With DFT (PBEsol), we obtain for ordered Cd₀.₂₅Zn₀.₇₅O (Cm, #8) (+3.6% biaxial strain in the (001) plane) a computed bandgap energy of 0.20 eV. Experiment gives Cd0.25Zn0.75O (alloy, P63mc) a band gap of 2.46 eV (film, near-band-edge luminescence).
With DFT (PBE), we obtain for TaP (tantalum phosphide) (P6̄m2, #187) (-0.75% biaxial strain in the (11-20) plane) a volume per atom of 15.8 Å3/atom.
With DFT (PBEsol), we obtain for a sheet of YInTe2Cl2 (remark: doubtful) a conduction band minimum below the vacuum level of 3.93 eV.
With DFT (PBE), we obtain for RbMg₂AsSe (I4̄m2, #119) (on the lattice of RbCd2AsSe) a computed smallest direct gap of 0.693 eV.
Calculations on β-silicon nitride with DFT (PBEsol) yield a static relative permittivity of 8.3. Measurements on it find a static permittivity of 7.9 (β, ceramic, 298 K).
With DFT (PBEsol), we obtain for Na₂Cd₃S₄ (P4̄3m, #215) an electron band mass of 0.17 m₀.
With DFT (PBEsol), we obtain for FePt2Ni (P4/mmm) (remark: doubtful: it includes the strain energy of another functional's geometry) a heat of formation of -0.17 eV atom⁻¹.
Calculations on ordered Hf₀.₅Zr₀.₂₅Ti₀.₂₅O₂ (P2, #3) (+1% biaxial strain in the (001) plane) with DFT (PBEsol) yield an E(ε) − E(0) of 2.142 meV atom⁻¹ and an average in-plane normal stress (+ tensile, − compressive) of 2.776 GPa.
With rev-vdW-DF2, we obtain for SnBr₄ (tin(IV) bromide) (P2₁/c, #14) (remark: doubtful) a hole eff. mass (directional harmonic avg.) of 1.203 m₀.
With SevenNet-0 (machine-learned potential), we obtain for TiNbRu₂ (Fm3̄m, #225) (at 10 GPa) (remark: without LO-TO splitting) a maximum zone-center phonon frequency (no LO-TO splitting) of 192 cm⁻¹.
Calculations on Ba2InNbO6 (P4/mmm) (at 6 GPa) with DFT (PBE) yield a lattice parameter a of 4.120 Å, a cell parameter along the c axis of 8.368 Å, a calculated density of 6.760 g/cm^3, a nearest-neighbor distance averaged over all atoms of 2.174 Å, a shortest In–neighbor distance in the first coordination shell of 2.060 Å and a distance from In to its farthest first-shell neighbor of 2.263 Å.
Calculations on SiC (silicon carbide) (P6̄m2, #187) with PBE+D4 yield a volume per atom of 8.8 Å3/atom. In the lab, SiC (R3m) shows a volume of 10.36 Å³/atom (diffraction).